Compound; Space group; System; Method; Work function Φ [eV]; measured
Mo₃B₄(121) surface; Immm; -; DFT (PBEsol); 4.87; -
NiBeSi(100) surface; Pnma; non-spin-polarized; DFT (PBEsol); 4.63; -
BaCo₂Al₉(202̄1) surface; P6/mmm; non-spin-polarized; r2SCAN meta-GGA; 4.07; -
In₂Sn(101̄3) surface; P3̄m1; -; r2SCAN+rVV10; 4.04; -
BaAu₂Ga₂(001) surface; I4/mmm; -; r2SCAN+rVV10; 1.87; -
LuHfB4; P6/mmm; (0001) surface; r2SCAN meta-GGA; 3.22; -
ScTiPd₆(110) surface; Fm3̄m; -; r2SCAN meta-GGA; 4.19; -
KBa₃Hf₂Nb₂O₁₂(001) surface; P4/mmm; -; r2SCAN+rVV10; 1.71; -
SrCo₂Al₉(112) surface; I4₁/amd; non-spin-polarized; r2SCAN meta-GGA; 4.01; -
iron palladium (FePd); P4/nmm; (103) surface; r2SCAN meta-GGA; 4.48; -
Co2BeSi; Fm-3m; (110) surface; r2SCAN meta-GGA; 5.17; -
bismuth monotelluride (BiTe); Fm3̄m; (100) surface; r2SCAN+rVV10; 3.97; -
ScGe₃(111) surface; Pm3̄m; -; r2SCAN meta-GGA; 4.10; -
pyrite-type iridium ditelluride(201) surface; -; -; r2SCAN+rVV10; 4.75; IrTe2 (P-3m1): work function = 5.3 eV (single crystal, (001) face, 298 K, photoemission secondary-electron edge)
PdZn₃(110) surface; I4/mmm; -; r2SCAN meta-GGA; 4.45; -
Zr₈Tc(0001) surface; R3̄; -; r2SCAN meta-GGA; 3.07; -
BaAg₄Cd(131) surface; Cmmm; -; DFT (PBEsol); 3.36; -
Mn₂Al₈C₅(101̄4) surface; R3̄m; -; r2SCAN meta-GGA; 3.82; -
Mg4AuGaSi; P4/mmm; (100) surface; r2SCAN meta-GGA; 3.64; -
LiTi₃S₄(0001) surface; P3̄m1; -; r2SCAN meta-GGA; 1.99; -
Ca₃Ta₄N₈(0001) surface; R3̄m; -; r2SCAN meta-GGA; 2.84; -
LiFe2Ru6Al3; Immm; (011) surface; r2SCAN meta-GGA; 3.71; -
Mn3Co2Ni; P-3m1; (0001) surface; r2SCAN meta-GGA; 3.99; -
Sc₂OS(101̄0) surface; P6₃/mmc; -; r2SCAN+rVV10; 3.16; -